Calculated properties

Task: estimate the PBE result for TlInGeCl3I3 in No. 160 (remark: doubtful).
Answer: lattice constant c 18.59 Å

Q: What does HSE06@PBE give for zincblende MgO(110) (4.9 Å slab)?
A: The ionization potential is 6.55 eV.
Experimentally, MgO (Fm-3m) has an ionisation energy of 6.7 eV (MIES).

Task: estimate the PBEsol result for a neutral missing nitrogen atom (VN) (next to 5 Sc and 1 Y) in YSc4N5 in No. 139 (50-atom host supercell, chemical potentials taken from the elemental phases).
Answer: formation energy 3.24 eV

Q: What does r²SCAN give for a neutral missing tungsten atom (VW) (site 2 of 2) in Ru2WN3 in No. 156 (48-atom host supercell, chemical potentials taken from the elemental phases) (remark: doubtful: it includes the strain energy of another functional's geometry)?
A: The formation energy is 1.68 eV.

Task: estimate the SCAN result for Fe2O3 in No. 167 (remark: doubtful: it includes the strain energy of another functional's geometry).
Answer: formation energy -1.33 eV per atom
Measurements on Fe2O3 (haematite, R-3c) find a formation enthalpy of -824.2 kJ/mol (298.15 K).

Q: What does PBE give for Nb2O5(010) in No. 59 (13.0 Å slab)?
A: The calculated band gap is 1.41 eV.
Experiment gives bulk Nb2O5 (amorphous) a band gap of 3.4 eV.

Task: estimate the PBE result for zincblende ZnSe.
Answer: volume 23.5 Å³ per atom
As measured, ZnSe (F-43m) has a volume of 22.55 Å³/atom (diffraction).

Task: estimate the PBE result for cubic BAs(110) (11.8 Å slab).
Answer: electron affinity 4.95 eV

Task: estimate the WC result for KSrNbPO6 in No. 216.
Answer: density of states within about 0.4 eV of the Fermi level 0.370 states/eV per atom

Task: estimate the PBE result for PtNiGeSi(110) in No. 99 (4.7 Å slab).
Answer: work function 4.92 eV

Q: What does RPBE give for LiGaTe2(11-20) in No. 160 (6.5 Å slab)?
A: The electron affinity is 4.08 eV.

Q: What does PBE0@PBE give for 4H-SiC(10-10) in No. 186 (H-capped slab of thickness 10.7 Å)?
A: The ionization potential is 5.97 eV.

Task: estimate the r²SCAN result for InAlAsBi(11-20) in No. 160 (15.6 Å slab).
Answer: mean distance to the nearest neighbour 2.568 Å, distance between the film's outermost nuclei 14.07 Å and shortest distance between two atoms 2.411 Å

Q: What does LDA give for MnFeAl2 in No. 123?
A: The calculated band gap is 0.00 eV.

Q: What does PBEsol give for neutral interstitial fluorine (F(i)) in Ga7As3Sb4 in No. 1 (28-atom host supercell, chemical potentials taken from the elemental phases)?
A: The formation energy is -2.16 eV.

Q: What does r2SCAN+D3(BJ) give for the (001) surface of Mg2Ag in I4/mmm (20.2 Å film)?
A: The calculated band gap is 0.00 eV.

Task: estimate the PBEsol result for a neutral Si vacancy (next to 3 Mo, 5 Si, 1 Ta and 1 W) in TaWMoSi6 in Fmm2 (27-atom cell) (remark: doubtful: the average over energy may be far from the value at the Fermi level itself, and can even change the other way).
Answer: density of states within about 0.4 eV of the Fermi level 0.354 states/eV per atom

Task: estimate the PBE result for a neutral missing phosphorus atom (VP) (site 3 of 3) in a sheet of GeP (36-atom host supercell).
Answer: work function 5.16 eV

Q: What does PBE give for CoCuRh4O8 in No. 216?
A: The net magnetic moment is 0.26 μB per atom.

Task: estimate the r²SCAN result for aluminum on the lead site (AlPb) in Sn3PbSe4 in No. 221 (on 1 of 4 sublattice sites) (remark: doubtful: the cell's symmetry or starting geometry may have kept it from a lower structure).
Answer: mean distance from the doped site to its 6 nearest neighbours 2.762 Å

Task: estimate the WC result for the (10-10) surface of δ′-NbN in P63/mmc (10.1 Å film) (remark: doubtful: it includes the strain energy of another functional's geometry).
Answer: surface energy 2.35 J/m²

Task: estimate the PBE result for ordered In0.5Ga0.5As(11-20) in No. 160 (8.4 Å slab).
Answer: surface energy 0.44 J/m²

Q: What does r²SCAN give for neutral antisite scandium on the copper sublattice (ScCu) in ScCu2GaO4 in No. 164 (32-atom host supercell)?
A: The mean outward shift of the defect site's first shell of neighbours is 0.122 Å and the largest shift of a host atom is 0.124 Å.

Q: What does PBE give for TiCo2Al in No. 123?
A: The lattice constant a is 2.942 Å, the lattice constant c is 5.773 Å, the density is 6.404 g/cm³, the mean distance to the nearest neighbour is 2.531 Å and the shortest distance between two atoms is 2.530 Å.